DFT results

## rock-salt NbC in Fm-3m, No. 225
PBE+D3 results
isotropic shear modulus: 218 GPa
isotropic Young's modulus: 532 GPa
isotropic Poisson's ratio: 0.221
elastic constant C11: 718 GPa
elastic constant C12: 118 GPa
elastic constant C13: 118 GPa
expt.: shear modulus = 182 GPa, Young's modulus = 580 GPa, Poisson's ratio = 0.22 (298 K), C11 = 620 GPa (rock salt, single crystal), C12 = 200 GPa (rock salt, single crystal)

## spinel-type K2Zn(CN)4
vdW-DF2 results
isotropic shear modulus: 3.85 GPa
isotropic Young's modulus: 10.8 GPa
isotropic Poisson's ratio: 0.408
elastic constant C11: 26.8 GPa
elastic constant C12: 16.1 GPa
elastic constant C13: 16.1 GPa

## iridium arsenide IrAs3 in Im-3, No. 204
r²SCAN results
isotropic shear modulus: 97.3 GPa
isotropic Young's modulus: 238 GPa
isotropic Poisson's ratio: 0.224
elastic constant C11: 285 GPa
elastic constant C12: 72.8 GPa
elastic constant C13: 72.8 GPa

## MnAl2O4 spinel in Fd-3m, No. 227
MS2 results
isotropic shear modulus: 78.0 GPa
isotropic Young's modulus: 207 GPa
isotropic Poisson's ratio: 0.325
elastic constant C11: 273 GPa
elastic constant C12: 159 GPa
elastic constant C13: 159 GPa
expt.: shear modulus = 88.7 GPa (single crystal, Brillouin scattering), C11 = 271.3 GPa (single crystal, Brillouin scattering), C12 = 164.8 GPa (single crystal, Brillouin scattering)

## Fe3Si in Fm-3m
rVV10 results
isotropic shear modulus: 99.0 GPa
isotropic Young's modulus: 255 GPa
isotropic Poisson's ratio: 0.290
elastic constant C11: 275 GPa
elastic constant C12: 167 GPa
elastic constant C13: 167 GPa
expt.: shear modulus = 88 GPa (experimental value quoted from Rausch and Kayser), Young's modulus = 200 GPa (polycrystal, 293 K, flexural resonance), C11 = 232 GPa (single crystal, 293 K, ultrasonic), C12 = 156 GPa (single crystal, 293 K, ultrasonic)

## Hf2SnC MAX phase in P63/mmc, No. 194
BEEF-vdW results
isotropic shear modulus: 86.9 GPa
isotropic Young's modulus: 216 GPa
isotropic Poisson's ratio: 0.242
elastic constant C11: 242 GPa
elastic constant C12: 62.4 GPa
elastic constant C13: 101 GPa
expt.: Young's modulus = 237 GPa (211 MAX phase)

## matlockite-type BaClF in P4/nmm
SCAN results
isotropic shear modulus: 22.2 GPa
isotropic Young's modulus: 58.1 GPa
isotropic Poisson's ratio: 0.306
elastic constant C11: 83.8 GPa
elastic constant C12: 29.4 GPa
elastic constant C13: 39.3 GPa
expt.: C11 = 71.9 GPa (sound velocities), C12 = 28.2 GPa (sound velocities), C13 = 31.9 GPa (sound velocities)

## diaspore (AlO(OH)) in Pnma, No. 62
vdW-DF3-opt2 results
isotropic shear modulus: 118 GPa
isotropic Young's modulus: 283 GPa
isotropic Poisson's ratio: 0.197
elastic constant C11: 336 GPa
elastic constant C12: 89.9 GPa
elastic constant C13: 79.1 GPa
expt.: shear modulus = 117.2 GPa (by Brillouin spectroscopy, on a single crystal)

## A15 Cr3Si
LAK results
isotropic shear modulus: 123 GPa
isotropic Young's modulus: 264 GPa
isotropic Poisson's ratio: 0.0783
elastic constant C11: 273 GPa
elastic constant C12: 20.4 GPa
elastic constant C13: 20.4 GPa
expt.: shear modulus = 137 GPa, Young's modulus = 342 GPa (single crystal, Voigt-Reuss mean of ultrasonic elastic constants), Poisson's ratio = 0.286, C11 = 416 GPa, C12 = 98.7 GPa

## buetschliite (K2Ca(CO3)2)
r²SCAN results
isotropic shear modulus: 24.0 GPa
isotropic Young's modulus: 62.6 GPa
isotropic Poisson's ratio: 0.304
elastic constant C11: 129 GPa
elastic constant C12: 41.2 GPa
elastic constant C13: 32.6 GPa

## bismuth manganese telluride Bi2MnTe4 in R-3m, No. 166
r2SCAN+D3 results
remark: D3 may have made this false
isotropic shear modulus: 18.6 GPa
isotropic Young's modulus: 46.8 GPa
isotropic Poisson's ratio: 0.254
elastic constant C11: 70.7 GPa
elastic constant C12: 23.0 GPa
elastic constant C13: 18.9 GPa

## KTP-type RbTiO(PO4)
revTPSS results
isotropic shear modulus: 52.4 GPa
isotropic Young's modulus: 130 GPa
isotropic Poisson's ratio: 0.239
elastic constant C11: 154 GPa
elastic constant C12: 40.1 GPa
elastic constant C13: 45.9 GPa

## B1 LiBr
B3LYP results
isotropic shear modulus: 13.7 GPa
isotropic Young's modulus: 34.5 GPa
isotropic Poisson's ratio: 0.263
elastic constant C11: 34.8 GPa
elastic constant C12: 19.0 GPa
elastic constant C13: 19.0 GPa
expt.: shear modulus = 14.7 GPa (rock salt, 300 K, Hill average of single-crystal elastic constants, ultrasonic pulse), Young's modulus = 37.67 GPa (NaCl structure, polycrystal, 298 K, Voigt-Reuss-Hill average of single-crystal constants, from single-crystal elastic constants), Poisson's ratio = 0.256 (298 K, isotropic value quoted from compiled elastic data), C11 = 39.4 GPa (single crystal, 298 K), C12 = 18.8 GPa (rock salt, single crystal)

## antifluorite Li2O
revPBE+D3 results
isotropic shear modulus: 83.3 GPa
isotropic Young's modulus: 192 GPa
isotropic Poisson's ratio: 0.154
elastic constant C11: 223 GPa
elastic constant C12: 27.6 GPa
elastic constant C13: 27.6 GPa
expt.: Young's modulus = 140 GPa (ceramic), C11 = 202 GPa (300 K, inelastic neutron scattering), C12 = 25 GPa

## cubic BaTiO3 in Pm-3m
HSE06+D3 results
isotropic shear modulus: 131 GPa
isotropic Young's modulus: 323 GPa
isotropic Poisson's ratio: 0.228
elastic constant C11: 350 GPa
elastic constant C12: 122 GPa
elastic constant C13: 122 GPa
expt.: Young's modulus = 120 GPa (cubic, ceramic, above Tc), C11 = 214 GPa (cubic), C12 = 140 GPa (cubic); BaTiO3 (P4mm): shear modulus = 37 GPa (298 K), Poisson's ratio = 0.3 (ceramic, poled, 5.55 g/cm3)

## post-perovskite CaIrO3
BEEF-vdW results
isotropic shear modulus: 70.4 GPa
isotropic Young's modulus: 182 GPa
isotropic Poisson's ratio: 0.296
elastic constant C11: 352 GPa
elastic constant C12: 80.2 GPa
elastic constant C13: 57.3 GPa

## Ca3Fe2Si3O12 in Ia-3d, No. 230
r2SCAN+rVV10 results
isotropic shear modulus: 88.6 GPa
isotropic Young's modulus: 224 GPa
isotropic Poisson's ratio: 0.265
elastic constant C11: 290 GPa
elastic constant C12: 93.5 GPa
elastic constant C13: 93.5 GPa
expt.: shear modulus = 90 GPa (andradite, garnet, single crystal, 298 K, 96 mol% andradite), C11 = 289 GPa (andradite, garnet, single crystal, 298 K, 96 mol% andradite), C12 = 92 GPa (andradite, garnet, single crystal, 298 K, 96 mol% andradite)

## Ta in Im-3m
BEEF-vdW results
isotropic shear modulus: 64.4 GPa
isotropic Young's modulus: 174 GPa
isotropic Poisson's ratio: 0.353
elastic constant C11: 259 GPa
elastic constant C12: 166 GPa
elastic constant C13: 166 GPa
expt.: shear modulus = 69.2 GPa (bcc), Young's modulus = 185.7 GPa (isotropic), Poisson's ratio = 0.342 (bcc), C11 = 267 GPa (single crystal, 300 K), C12 = 157 GPa (bcc, single crystal, 300 K, adiabatic)

## cubic perovskite BaZrO3
vdW-DF3-opt2 results
isotropic shear modulus: 98.1 GPa
isotropic Young's modulus: 244 GPa
isotropic Poisson's ratio: 0.245
elastic constant C11: 317 GPa
elastic constant C12: 80.9 GPa
elastic constant C13: 80.9 GPa
expt.: shear modulus = 97.2 GPa (polycrystal, 96% dense, 298 K), Young's modulus = 243 GPa, Poisson's ratio = 0.31

## rhombohedral Sb
vdW-DF3-opt2 results
isotropic shear modulus: 27.3 GPa
isotropic Young's modulus: 66.4 GPa
isotropic Poisson's ratio: 0.217
elastic constant C11: 95.5 GPa
elastic constant C12: 22.7 GPa
elastic constant C13: 23.2 GPa
expt.: shear modulus = 19.61 GPa (polycrystal, 298 K), Young's modulus = 78 GPa (rhombohedral), Poisson's ratio = 0.33 (293 K), C11 = 101.3 GPa (single crystal, 295 K), C12 = 32.2 GPa (α-As type), C13 = 27 GPa (trigonal, single crystal, 298 K)

## Gd3Ga5O12 garnet
RPBE results
isotropic shear modulus: 72.6 GPa
isotropic Young's modulus: 185 GPa
isotropic Poisson's ratio: 0.275
elastic constant C11: 226 GPa
elastic constant C12: 93.3 GPa
elastic constant C13: 93.3 GPa
expt.: shear modulus = 88.3 GPa (garnet, 298 K, Hill average of single-crystal stiffnesses), Young's modulus = 225 GPa (garnet, single crystal), Poisson's ratio = 0.281 (garnet, single crystal, 298 K, Hill average of single-crystal constants, adiabatic, ultrasonic pulse), C11 = 287 GPa (garnet), C12 = 116.01 GPa (garnet, single crystal, 293 K)

## cubic perovskite RbCaF3
r2SCAN+D3 results
isotropic shear modulus: 30.5 GPa
isotropic Young's modulus: 77.6 GPa
isotropic Poisson's ratio: 0.272
elastic constant C11: 126 GPa
elastic constant C12: 22.1 GPa
elastic constant C13: 22.1 GPa
expt.: shear modulus = 27.28 GPa (perovskite, 298 K, Hill average of measured single-crystal constants, ultrasonic pulse), Poisson's ratio = 0.27 (cubic perovskite, 298 K, Hill average of measured single-crystal elastic constants, ultrasonic pulse)

## Zr2InC MAX phase
PBEsol results
isotropic shear modulus: 88.6 GPa
isotropic Young's modulus: 216 GPa
isotropic Poisson's ratio: 0.221
elastic constant C11: 267 GPa
elastic constant C12: 68.1 GPa
elastic constant C13: 65.3 GPa

## orthorhombic perovskite NaMnF3
r²SCAN results
isotropic shear modulus: 28.3 GPa
isotropic Young's modulus: 74.5 GPa
isotropic Poisson's ratio: 0.315
elastic constant C11: 126 GPa
elastic constant C12: 44.7 GPa
elastic constant C13: 55.6 GPa